DFT results

[r²SCAN] K₃GeSe₃ in C2/m, (010) biaxial strain, ε_∥ = -3.6%, ε_⊥ = 0: lowest optical phonon frequency at Γ (imaginary shown as negative) = 55.19 cm-1, average high-frequency dielectric constant = 4.193, direction-averaged n(0) = 2.048
[HSE06] In₃Al₃PN₅ in P3m1 (remark: doubtful: it includes the strain energy of another functional's geometry): ΔE_f = -0.42 eV/atom
[PBEsol] CdZnS₂ in P3m1, +1% isotropic strain within the (0001) plane: static relative permittivity = 9.6
[r²SCAN] Ba₄ZnCd in Cmmm: largest Ba–ligand distance in the first coordination shell = 4.224 Å
[LDA] BiTe₃ in P4/mmm: average Fermi velocity = 11.95 10⁵ m/s
[r²SCAN] LaYCoNiSe6 in R3: DOS within ~0.4 eV of E_F = 0.493 states/eV per atom, frequency of the highest optical mode at Γ in the computed cell = 212.9 cm-1, alloy formation enthalpy from the R3̄ parent compounds La₂CoNiSe₆ and Y₂CoNiSe₆ = 8.856 meV per atom
[optPBE-vdW] TaAlB in Cmcm, in the unit cell of MoAlB: DOS within ~0.2 eV of E_F = 0.349 states/eV per atom
[PET-MAD-S 1.6 (machine-learned potential)] TiTaCuC in R3m: ΔE_f = -0.44 eV/atom
[PBEsol] Zr2Pt2GaSb in I-42d, +2.4% uniaxial strain along [110], other dimensions held (remark: doubtful): static relative permittivity = 22.3
[r2SCAN+rVV10] CaC2 in P42/mnm: density = 2.074 g/cm^3, average nearest-neighbour interatomic distance = 1.661 Å, cell parameter a = 4.394 Å, lattice parameter c = 5.317 Å, ⟨d⟩ from the Ca site to its 2 NNs = 2.482 Å; vs lab value: CaC2 (tetragonal, I4/mmm): density = 2.21 g/cm³
[PBE0] GaB₂NAs₂ in P3m1: calculated smallest valence-to-conduction band gap at the same k-point = 1.561 eV
[LDA] LuWO₄ in P2/c: DOS within ~0.4 eV of E_F = 0.439 states/eV per atom
[revTPSS] Y₂VAsO₈ in I4̄m2: electron effective mass m* = 2.12 mₑ
[SevenNet-0 (machine-learned potential)] CuInSiTe4 in I-4: lowest optical phonon frequency at Γ (imaginary shown as negative) = 43.11 cm-1
[LDA] Pb3SnS4 in R-3m, -1.2% biaxial strain in the (0001) plane (remark: without LO-TO splitting): ω_max(Γ) = 240 cm-1
[PBEsol] Cd₂MnO₃ in P6₃mc (remark: not the ground state; without LO-TO splitting): ω_max(Γ) = 486 cm-1
[rSCAN] Sr4O2SBr2 in C2/m (remark: doubtful: it includes the strain energy of another functional's geometry): ΔE_f = -2.66 eV/atom
[PBEsol] ZnPbSn₂S₂Se₂ in P2/m: bulk elastic modulus = 53 GPa
[r²SCAN] TiMoGe₂Si₂ in Amm2: cell parameter a = 4.618 Å, b-axis length = 4.646 Å, lattice parameter c = 8.131 Å, density = 6.572 g/cm^3, average nearest-neighbour interatomic distance = 2.663 Å, shortest Si–neighbor distance in the first coordination shell = 2.655 Å
[HSE12s] Ti₄AlO₂S in P6̄m2: DOS within ~0.2 eV of E_F = 0.402 states/eV per atom, isotropic shear modulus μ (Hill approximation) = 120.5 GPa, Hill-averaged Young's modulus = 297.8 GPa, C11 = 322.2 GPa, C12 = 106.2 GPa, C13 = 124.3 GPa
[vdW-DF-cx] TaNbPt₂Pd₈ in C2/m, uniaxial [100] strain of +4.5%: DOS within ~0.4 eV of E_F = 0.628 states/eV per atom
[vdW-DF-cx] LiIn2AsS2 in I-4m2: mean atomic volume = 25.0 A^3/atom
[HSE06] Nb₂S₅ in C2/c: calculated bandgap energy = 0.00 eV
[HSE06] Rh₃In in Pm3̄m: lowest optical phonon frequency at Γ (imaginary shown as negative) = 136.2 cm-1
[HSE06] LaRu₂Ge₂ in I4/mmm, in the unit cell of LaCo₂Ge₂: calculated bandgap energy = 0.00 eV
[optB88-vdW] LaAgW₂O₈ (silver lanthanum tungstate) in I4̄: calculated bandgap energy = 3.11 eV
[r²SCAN] Si4GeSn3 in Cmm2, +3% biaxial strain in the (001) plane: calculated bandgap energy = 0.00 eV
[r²SCAN] MgCrO₄ (magnesium chromate) in Cmcm: mean atomic volume = 12.1 A^3/atom; vs lab value: volume = 11.78 Å³/atom (diffraction)
[PET-OMat-S (machine-learned potential)] Pt₂B in Pnnm: ΔE_f = -0.26 eV/atom
[PBEsol] TiTa₂Mo in F4̄3m: DOS within ~0.2 eV of E_F = 1.456 states/eV per atom, average Fermi velocity = 4.673 10⁵ m/s, isotropic shear modulus μ (Hill approximation) = 51.83 GPa, Hill-averaged Young's modulus = 142.9 GPa, C11 = 271.3 GPa, C12 = 159.0 GPa
[AFQMC] chalcopyrite beryllium silicon nitride in I4̄2d: crystal binding energy relative to isolated atoms = 5.897 eV/atom
[MACE-MPA-0 (machine-learned potential)] Pd₂AgS₃ in P3̄m1: C44 = 0.99 GPa, Poisson's ratio from the Hill-averaged bulk and shear moduli = 0.434, polycrystalline P-wave velocity = 3.260 km s⁻¹, polycrystalline transverse sound velocity = 1.109 km s⁻¹, θ_D from the mean sound velocity = 140.5 K